Calculated properties

According to r2SCAN, GeHgS₄Tl₂ (space group I4̄2m) has a computed Eg^dir of 1.37 eV.

At the HSE06 level, I₁₀NiY₆ (space group P1̄) shows a computed Eg^dir of 0.98 eV.

At the r2SCAN level, zirconium(IV) selenide (ZrSe₂) (space group Fd3̄m) shows a computed Eg^dir of 0.34 eV. As measured, ZrSe2 (P-3m1) has a smallest direct gap of 1.61 eV.

At the HSE06 level, SrRuPbH6 (space group F-43m) shows a computed Eg^dir of 2.51 eV.